Computed values

orthorhombic Ti3Ga3Al2 (Pmmm, No. 47) | HSE06 hybrid DFT | bulk modulus 119 GPa
tetragonal FeRh2In (P4/mmm, No. 123) | PET-OMat-S (machine-learned potential) | E_form -0.21 eV atom⁻¹
Pb3CdSSe3 (Imm2), -1% uniaxial strain along [100] | M06-SX | calculated band-gap energy 1.37 eV
tetragonal Zn2MgSi2O7 (P-421m, No. 113) | rigid-ion Morse (force field) | lowest optical-branch frequency at the BZ center (negative for an imaginary mode) -54.94 1/cm
orthorhombic Ir3Fe (Cmcm, No. 63), +2% biaxial strain in the (001) plane | r2SCAN meta-GGA | magnetic moment 0.00 μB per atom
monoclinic Ca2RhZnO6 (C2/m, No. 12), at 10 GPa | r2SCAN meta-GGA (remark: doubtful: two programs disagree under PBEsol) | highest spin moment of any atom 1.471 μB
fct CoPt, +1.12% shear strain between [100] and [001] | HSE06 hybrid DFT (remark: doubtful: it relaxed to a cell whose proportions differ from the given one's by over 8%) | magnetic moment 1.33 μB per atom; vs measured: unstrained CoPt (P4/mmm): net moment = 1.2 μB/atom
orthorhombic Co2Zn2SnSi (Amm2, No. 38) | MACE-MPA-0 (machine-learned potential) | E_form -0.10 eV atom⁻¹
orthorhombic MoCo3NiSi7 (Pmm2, No. 25) | HSE06 hybrid DFT (remark: doubtful: it includes the strain energy of another functional's geometry) | E_form -0.27 eV atom⁻¹
orthorhombic Ca3MgZn3 (Imm2, No. 44) | r2SCAN meta-GGA | density of states N(E) averaged over approximately EF ± 0.2 eV 0.661 states/eV per atom
monoclinic Sr2AgAuO4 (C2/m, No. 12) | HSE06 hybrid DFT | E_form -1.54 eV atom⁻¹
tetragonal TaNbS8 (P422, No. 89) | PET-OMat-S (machine-learned potential) | bulk modulus 63 GPa
tetragonal Sc3Rh2Pt (P4/mmm, No. 123), -2% biaxial strain in the (001) plane | r2SCAN+SOC (remark: doubtful: the k-mesh, or the interpolation on it, may be too coarse) | density of states N(E) averaged over approximately EF ± 0.2 eV 0.380 states/eV per atom | total energy per atom referenced to zero strain 10.72 meV per atom | average in-plane stress (tensile positive) -5.028 GPa
Yb2Eu2Bi2O (I4/mmm), +4.5% biaxial strain in the (001) plane, other dimensions held | r2SCAN meta-GGA (remark: 4f moments left out) | spin polarization near EF 99.23 % | highest spin moment of any atom 6.579 μB
tetragonal Hf4MnPd3 (P4/mmm, No. 123) | DFT (PBEsol) | density of states N(E) averaged over approximately EF ± 0.2 eV 0.792 states/eV per atom
orthorhombic Co2S (Cmcm, No. 63), +1.5% shear strain between [001] and [100] | r2SCAN+D3(BJ) | calculated band-gap energy 0.00 eV
triclinic Ta2O5 (P-1, No. 2) | DFT-LDA | calculated direct band gap 3.576 eV; vs measured: Ta2O5 (Amm2): band gap = 4.0 eV (powder, diffuse reflectance)
Fe14CoNi (I4/mmm) | DFT (PBEsol) | cell volume per atom 11.0 Å3/atom
monoclinic Ti4Mo3 (Cm, No. 8), -1% biaxial strain in the (010) plane | HSE06 hybrid DFT | cell volume per atom 15.8 Å3/atom
cubic Mo3IrN (Pm-3m, No. 221) | r2SCAN meta-GGA | E_form -0.25 eV atom⁻¹
tetragonal YHfZr6Cu4 (I4mm, No. 107) | r2SCAN meta-GGA | crystal density 7.500 g/cc | average distance from each atom to its closest neighbor 2.859 angstrom | a 4.575 angstrom | cell parameter along the c axis 22.61 angstrom | average of the 13 shortest interatomic distances from the Hf site 3.154 angstrom
tetragonal TiSiP (P4/nmm, No. 129) | r2SCAN meta-GGA | stiffness matrix element C33 295.1 GPa | stiffness matrix element C44 54.53 GPa | isotropic Poisson ratio (VRH) 0.240 | polycrystalline longitudinal elastic wave velocity vl 8.123 km s⁻¹ | speed of sound (shear waves, polycrystal) 4.753 km s⁻¹ | Debye temperature derived from elastic moduli 639.9 K
B2 PdCu (Pm-3m, No. 221) | SCAN | E_form -0.13 eV atom⁻¹; vs measured: formation enthalpy = -0.131 eV/atom
monoclinic Fe2P2O7 (C2/m, No. 12), +1% uniaxial strain along [010], other dimensions held | DFT-LDA | highest spin moment of any atom 3.594 μB | total energy per atom referenced to zero strain 0.596 meV per atom | uniaxial stress (+ tensile, − compressive) 1.756 GPa
Mo4SiGe (Pmc21) | HSE06 hybrid DFT | cell volume per atom 14.8 Å3/atom
tetragonal Mg4MnSe4Te (I-4, No. 82) | PET-OMat-S (machine-learned potential) | bulk modulus 43 GPa
Lu2Cu2SrPbSe6 (Amm2) | HISS | calculated direct band gap 2.678 eV
tetragonal LaIr2AsSi (I4mm, No. 107) | rMS-RPBEl | cell volume per atom 17.8 Å3/atom
PtRh3Al4 (Im-3m) | HSE06 hybrid DFT | lowest optical-branch frequency at the BZ center (negative for an imaginary mode) 109.3 1/cm
1T-PdSe2 (P-3m1, No. 164) | HSE06+D3(BJ) | stiffness matrix element C13 58.89 GPa | stiffness matrix element C33 91.49 GPa | stiffness matrix element C44 37.08 GPa | isotropic Poisson ratio (VRH) 0.304 | polycrystalline longitudinal elastic wave velocity vl 4.185 km s⁻¹ | speed of sound (shear waves, polycrystal) 2.220 km s⁻¹
Sc4GaN5 (I4/m) | MACE-MPA-0 (machine-learned potential) | E_form -1.54 eV atom⁻¹
orthorhombic LiAgCu4Ga2S8 (Amm2, No. 38), at 10 GPa | PBEsol+DMFT | max. long-lived d moment (PM state) 0.029 μB | maximum equal-time d-shell moment 0.485 μB | quasi-particle mass in units of the bare band mass 1.020